Calculated properties

| Compound | Symmetry | System | Theory | Remark | Result | experiment |
|---|---|---|---|---|---|---|
| monoclinic AlB5P6 | Cm | uniaxial [100] strain of +1.6% | HSE06@PBE | - | computed bandgap energy 1.77 eV | - |
| 2H-GaSb | - | (10-10) biaxial strain, ε = +2% | GGA-PBEsol | - | E_strain 6.942 meV per atom; average of the two in-plane principal stresses (tension taken as positive) 2.046 GPa | - |
| trigonal Ge2SbGaTe5 | P3m1 | (0001) biaxial strain, ε = -1% | rev-vdW-DF2 | - | out-of-plane strain normal to (0001) 1.220 % | - |
| tetragonal WNiCuAl | P4mm | - | GGA-PBE | - | computed bandgap energy 0.00 eV | - |
| monoclinic ordered Mg0.5Zn0.5O | Cm | - | DFT-LDA | - | computed bandgap energy 1.86 eV | Mg0.5Zn0.5O (alloy): band gap 4.5 eV (film, metastable solid solution) |
| tetragonal ordered Hf0.5Zr0.5O2 | P-4m2 | (110) biaxial strain, ε = +0.5% | r²SCAN | - | computed minimum direct energy gap 4.838 eV | - |
| tetragonal HgMg2SeTe2 | I-4m2 | - | PBEsol+D3(BJ) | - | volume 30.8 Å^3/atom | - |
| rocksalt HfN | - | - | GGA-PBEsol | - | θD^el 515.5 K | Debye temperature 291 K (NaCl type, 298 K, diffraction, X-ray Debye-Waller factors) |
| In2GaSb3 | P3m1 | - | MACE-MPA-0 (machine-learned potential) | - | formation enthalpy -0.12 eV per atom | - |
| hexagonal ordered W0.5Mo0.5Te2 | P-6m2 | - | r²SCAN | doubtful: it includes the strain energy of another functional's geometry | formation enthalpy -0.21 eV per atom | - |
| orthorhombic Pb2Zr2N3F3 | Pmmm | pressurized to 10 GPa | HSE | - | computed bandgap energy 0.19 eV | - |
| trigonal ordered Cd0.5Zn0.5S0.5Se0.5 | P3m1 | uniaxial [0001] strain of -1.6% | r²SCAN | - | volume 23.7 Å^3/atom | - |
| skippenite (Bi2Se2Te) | - | - | PET-MAD-S 1.6+D3(BJ) (machine-learned potential) | - | volume 30.7 Å^3/atom | volume 29.43 Å³/atom (diffraction) |
| α-Ge3N4 | - | uniaxial [0001] strain of +2% | GGA-PBE | - | volume 12.9 Å^3/atom | - |
| rhombohedral HfCrCSi | R3m | pressurized to 6 GPa | r²SCAN | - | volume 12.7 Å^3/atom | - |
| orthorhombic Fe3CoNi8 | Pmmm | - | GGA-PBEsol | - | volume 10.6 Å^3/atom | - |